First-principles data

When YCd4O(BO3)3 [Cm] is calculated with GGA-PBE, the unit-cell parameter a is 8.007 Å, the b is 15.917 Å, the unit cell dimension c is 3.531 Å and the β is 100.16 deg.
We ran revPBE on green phase BaSm₂CuO₅ and found that its unit-cell parameter a is 12.527 Å, its b is 5.832 Å and its unit cell dimension c is 7.483 Å. Measurements on it find a = 12.405, b = 5.744, c = 7.283 Å (diffraction, on the paper's own axes).
When hexagonal W₅B₂₁ [P6₃/m] is calculated with LAK, the unit-cell parameter a is 8.987 Å and the unit cell dimension c is 6.398 Å.
When Cr2AlC MAX phase [P63/mmc] is calculated with BEEF-vdW, the unit-cell parameter a is 2.850 Å and the unit cell dimension c is 12.752 Å. In the lab, it shows a = 2.86, c = 12.82 Å (H phase).
We ran revPBE on fluorite cadmium fluoride and found that its unit-cell parameter a is 5.549 Å. Measurements on it find a = 5.388 Å (cubic).
When stannite copper cobalt tin sulfide is calculated with r2SCAN+D3, the unit-cell parameter a is 5.345 Å and the unit cell dimension c is 10.652 Å. When it is measured, a = 5.402 Å (tetragonal).
We ran optB86b-vdW on wurtz-kesterite Li₂ZnSnSe₄ and found that its unit-cell parameter a is 6.744 Å, its b is 7.072 Å, its unit cell dimension c is 10.721 Å and its β is 128.94 deg. As measured, it has a = 6.685, b = 7.03 Å (single crystal, 296 K, single-crystal X-ray diffraction, on the paper's own axes).
When magnesiochromite (magnesium chromite) is calculated with BEEF-vdW, the unit-cell parameter a is 8.436 Å. Experiment gives MgCr2O4 (Fd-3m) a = 8.344 Å (cubic normal spinel, 300 K, powder XRD).
When CdI2-type cobalt(II) iodide is calculated with LAK, the unit-cell parameter a is 4.133 Å and the unit cell dimension c is 6.796 Å. Experiment gives CoI2 (P-3m1) a = 3.96, c = 6.65 Å (CdI2 type).
When Cr5Si3 [I4/mcm] is calculated with vdW-DF2, the unit-cell parameter a is 9.211 Å and the unit cell dimension c is 4.660 Å. As measured, it has a = 9.16, c = 4.64 Å (tetragonal).
We ran OFR2 on antifluorite magnesium silicide and found that its unit-cell parameter a is 6.301 Å. In the lab, Mg2Si (Fm-3m) shows a = 6.351 Å (CaF2 type, 300 K).
When orthorhombic EuBiW₂O₉ [Pnma] is calculated with GGA-PBE, the unit-cell parameter a is 32.993 Å, the b is 5.738 Å and the unit cell dimension c is 4.009 Å. Measurements on EuBiW2O9 (Pnma) find a = 32.295, b = 5.652, c = 3.985 Å (293 K, diffraction, on the paper's own axes).